CaNiGeH (P4/nmm): theory against experiment

Lattice constant c: calculated: r²SCAN 7.804 Å; PBEsol 7.561 Å | lab: 7.76 Å (diffraction); 7.76 Å (powder diffraction)
Volume: calculated: r²SCAN 15.31 Å³/atom; MACE-MPA-0 (machine-learned potential) 15.17 Å³/atom; PBEsol 14.7 Å³/atom; PET-OMat-S (machine-learned potential) 15.36 Å³/atom; BEEF-vdW 15.96 Å³/atom; PBE 15.46 Å³/atom | lab: 15.56 Å³/atom (diffraction); 15.52 Å³/atom (diffraction)
Lattice constant a: calculated: r²SCAN 3.96 Å; PBEsol 3.948 Å | lab: 3.999 Å (diffraction); 4.004 Å (diffraction)